Simulation summary

With PET-OMat-S+D3(BJ) (machine-learned potential), we obtain for MgSc2Se4 in I-4 a formation energy per atom of -1.32 eV per atom.
With r²SCAN, we obtain for BaSrIrO4 in Cmcm a formation energy per atom of -2.15 eV per atom.
As measured, Ti2Cu3 (P4/nmm) has a formation enthalpy of -46.8 kJ/mol, or -0.09701 eV/atom (calorimetry). With mBEEF, we obtain for orthorhombic Ti2Cu3 in Cmcm, No. 63 (remark: doubtful: it includes the strain energy of another functional's geometry) a formation energy per atom of -0.14 eV per atom.
With HSE, we obtain for tetragonal CsSrBi in P4/nmm, No. 129 a formation energy per atom of -0.83 eV per atom.
Calculations on tetragonal TaNi6Sb in P4/mmm, No. 123 with HSE yield a formation energy per atom of -0.22 eV per atom.
Calculations on triclinic GaAlBAs2P in P1, No. 1 (ordered P1 structure with 56% unlike-atom pairs) with HSE yield a formation energy per atom of -0.26 eV per atom.
Calculations on monoclinic LiC2S2 in C2/m, No. 12 with BLYP+D3 yield a formation energy per atom of -0.32 eV per atom.
With MACE-MPA-0 (machine-learned potential), we obtain for Nb4Mn4Ni4Tl3Ga in P-43m (remark: not the ground state) a formation energy per atom of 0.13 eV per atom.
Calculations on Hg5SnSe4Te2 in Pmm2 with rMS-RPBEl (remark: doubtful: it includes the strain energy of another functional's geometry) yield a formation energy per atom of 0.09 eV per atom.
Calculations on rhombohedral La2Rh in R-3m, No. 166 with HSE (remark: doubtful: it includes the strain energy of another functional's geometry) yield a formation energy per atom of -0.68 eV per atom.
When AgInSe2 (I-42d) is measured, the formation enthalpy is -241.8 kJ/mol, or -0.6265 eV/atom. Calculations on chalcopyrite silver indium selenide in I-42d, No. 122 with DFT-LDA yield a formation energy per atom of -0.33 eV per atom.
Calculations on orthorhombic Sr4Ti4O11 in Amm2, No. 38 with MACE-MPA-0 (machine-learned potential) yield a formation energy per atom of -3.18 eV per atom.